formula & space group & case & method & remark & result & measured \\
\hline
KCuSc$_2$Se$_4$ & Cmcm & - & r²SCAN+rVV10 & - & volume per atom 22.7 Å³ per atom & - \\
orthorhombic bismuth orthotantalate & - & H interstitial & r²SCAN, against HSE06's band edges & - & donor depth below E$_c$ 0.93 eV; E$_A$ − E$_V$ 3.52 eV; deepest defect level measured from the nearest band edge 0.93 eV; ΔE$_{form}$(H_i, q = +1, E$_F$ = E$_{VBM}$) for a H$_2$ gas reservoir -2.04 eV & - \\
CuSn2Sb3 & Cc & - & DFT (r2SCAN) & - & lowest antisite pair formation energy 0.50 eV & - \\
La$_2$Ir$_7$(01$\bar{1}$2) surface & R$\bar{3}$m & - & DFT (r2SCAN) & - & surface energy σ 1.92 J/m² & - \\
CaZn$_2$N$_2$ & P$\bar{3}$m1 & - & DD-r²SCANH with spin-orbit coupling & - & calculated band gap E$_g$ 2.05 eV & band gap 1.98 eV (trigonal, isostructural to CaMg2N2, ceramic, 10 K, photoluminescence) \\
Ag$_8$Hg$_4$NiGe$_3$O$_{16}$ & P1 & - & DFT (r2SCAN) & - & modulus of rigidity (G) 18 GPa; Young modulus 49 GPa & - \\
Sc3GaN2 & P63/mmc & - & r²SCAN+rVV10 & - & modulus of rigidity (G) 103 GPa; Young modulus 248 GPa & - \\
Ba$_2$LaTaO$_6$ & C2/m & - & hybrid DFT (HSE06) & - & optical dielectric constant 4.08; lowest optical phonon frequency at Γ 60 1/cm; highest zone-centre vibrational frequency including the LO shift 793 1/cm & - \\
Pd$_5$Se$_2$(100) surface & C2/c & - & DFT (r2SCAN) & - & surface energy σ 0.64 J/m² & - \\
InGeTe$_2$(21$\bar{3}$4) surface & R$\bar{3}$m & - & r²SCAN+rVV10 & - & workfunction 4.41 eV & - \\
α-quartz-type beryllium difluoride & - & - & r²SCAN+rVV10 & - & net magnetization 0.00 μ_B/atom & - \\
CuPt-ordered InGaP$_2$ & - & - & DD-RSH-CAM with spin-orbit coupling & - & calculated DD-RSH-CAM minimum direct gap minus fundamental gap 0.00 eV & - \\
NbSeS & P$\bar{3}$m1 & - & r²SCAN+D4 & - & ρ 5.31 g/cm³; energy above the convex hull of competing phases 9 meV per atom; electronic DOS g(E$_F$) 0.39 per eV per atom & - \\
Nd$_3$Pd$_5$Sn$_5$(20$\bar{1}$) surface & C2/m & - & DFT (r2SCAN) & perhaps lowered by a distortion & surface energy σ 0.95 J/m² & - \\
Cd4Te2SeS & I-42m & - & hybrid DFT (HSE06) & - & calculated band gap E$_g$ 1.38 eV & - \\
Li$_3$MgPt$_2$ & Fmmm & - & r²SCAN+rVV10 & - & ρ 8.68 g/cm³; energy above the convex hull of competing phases 26 meV per atom; atomization energy per atom 3.70 eV atom⁻¹; electronic DOS g(E$_F$) 0.27 per eV per atom & - \\
Bi$_3$SbO$_7$ & P$\bar{1}$ & - & DFT (r2SCAN) & - & energy of the next band above the CBM at the same k-point, relative to the CBM 0.71 eV; minimum energy spacing between the highest and second-highest valence bands near the band edge 0.08 eV; m$_h$* along the lightest direction 2.55 m₀; maximum eigenvalue of the hole effective-mass tensor 5.19 m₀; absolute VBM offset between spin channels 0.00 eV; energy separation to the next band at the valence band maximum 0.30 eV & - \\
La$_5$AlSi$_2$O$_{13}$ & Pm & - & hybrid DFT (HSE06) & - & calculated band gap E$_g$ 6.11 eV & - \\
LiZn$_2$GaS$_4$(110) surface & I$\bar{4}$2m & - & band alignment in G0W0 (on r²SCAN's bands) & from the mean of two faces 0.6 eV apart; about 0.7 eV less on a face of like energy & quasiparticle ionisation energy (IE) from G_0W_0 7.59 eV; E$_{vac}$ − E$_{CBM}$ (G0W0, most stable face) 3.32 eV & - \\
BaCa$_7$Ti$_8$O$_{24}$(101) surface & I$\bar{4}$m2 & - & DFT (r2SCAN) & - & surface energy σ 1.22 J/m² & - \\
cubic SrTaO$_3$ & - & - & DFT (r2SCAN) & - & modulus of rigidity (G) 88 GPa; Young modulus 231 GPa & - \\
ScTi$_5$N$_4$ & C2/m & - & DFT (r2SCAN) & - & hydrogen adsorption energy calculated with the r²SCAN functional -1.001 eV & - \\
Y$_3$SbTe$_2$ & C2/m & - & DFT-PBEsol & - & K$_0$ 67 GPa & - \\
ScTa2C3 & C2/m & - & DFT (r2SCAN) & - & ρ 10.74 g/cm³; energy above the convex hull of competing phases -15 meV per atom; atomization energy per atom 7.97 eV atom⁻¹; electronic DOS g(E$_F$) 0.23 per eV per atom & - \\